Simulation summary

According to G0W0 from r2SCAN, with spin-orbit coupling where it matters, at 300 K, orthorhombic IrSbS in Pca21, #29 (start: r²SCAN, carriers: electrons) has an n-type DOS effective mass m_d* at the G₀W₀ level of 0.58 m₀.

At the r2SCAN+U level, orthorhombic TlFeO3 in Pnma, #62 shows a volume of 11.4 Å³/atom. Experimentally, it has a volume of 11.28 Å³/atom (diffraction).

According to r2SCAN+rVV10, cubic perovskite CsCaCl3(110) surface has a surface energy σ of 0.42 J/m².

At the r2SCAN+U fit to orders, Monte Carlo level, Co2Mn3O8 in Pmn21 (transition: Curie) shows a Curie temperature from energy mapping of 155 K.

According to r2SCAN+rVV10, trigonal CaZn2N2 in P-3m1, #164 has an E_f of -0.60 eV per atom.

According to r2SCAN, tetragonal Ti3Te2(001) surface in I4/mmm, #139 has a surface energy σ of 0.06 J/m².

According to r2SCAN, orthorhombic Zn2TeO5 in Cmcm, #63 has a rigidity modulus of 53 GPa and a modulus of elasticity of 141 GPa.

At the HSE06 level, rhombohedral ZnInPS in R3m, #160 shows a calculated band gap of 1.70 eV.

According to r2SCAN, beta-WB in Cmcm has a rigidity modulus of 209 GPa and a modulus of elasticity of 525 GPa. When it is measured, the Young's modulus is 608 GPa (β, orthorhombic Bf CrB-type).

According to r2SCAN, NaLaTa2O7 in I-4m2 has a rigidity modulus of 46 GPa and a modulus of elasticity of 118 GPa.

According to r2SCAN, trigonal V4Al2CN(10-11) surface in P-3m1, #164 has a surface energy σ of 2.34 J/m².

At the r2SCAN+rVV10 level, monoclinic Zr5As2Te4 in C2/m, #12 shows a rigidity modulus of 42 GPa and a modulus of elasticity of 107 GPa.

At the r2SCAN level, tetragonal CaGa2GeN4(101) surface in I-42m, #121 shows a surface energy σ of 1.66 J/m².

At the HSE06+D3 level, monoclinic LiTlHPO3 in C2, #5 shows a calculated direct band gap of 5.28 eV, a mass per unit volume of 5.14 g/cm3 and a ΔE vs. competing phases of 49 meV atom⁻¹. Experimentally, it has a density of 4.91 g/cm³ (monoclinic, single crystal).

At the HSE06 level, orthorhombic BaIn4Te7 in Pmn21, #31 shows a volume of 39.5 Å³/atom.

At the r2SCAN level, KNa(OH)2 in I4/mcm shows a rigidity modulus of 16 GPa and a modulus of elasticity of 42 GPa.

According to TASK, tetragonal Y2SiS in I41/amd, #141 has a calculated band gap of 0.00 eV.

According to GW (G0W0 from HSE06), trigonal Ga2Al4O9 in P-3c1, #165 has a calculated band gap of 8.24 eV.

According to r2SCAN, tetragonal Mn2Pd7Sn3(116) surface in I4/mmm, #139 has an E_vac − E_F of 4.55 eV.

At the r2SCAN level, hexagonal GdInO3 in P63cm, #185 (remark: the magnetic order is undecided) shows a net magnetic moment μ of 0.47 μB/atom.

According to r2SCAN+rVV10, Sc2SiSe in I41/amd has an E_f of -1.34 eV per atom.

At the r2SCANh level, triclinic CuV2O6 in P-1, #2 shows an E_g (r2SCANh) of 2.80 eV and a r²SCANh direct–fundamental gap difference of 0.11 eV.

According to HSE06, trigonal Rb2AgVCl6 in P-3m1, #164 has an E_f of -1.67 eV per atom.

According to G0W0 with spin-orbit coupling, tetragonal MgGa2SiN4 in I-42m, #121 has a calculated band gap of 4.61 eV.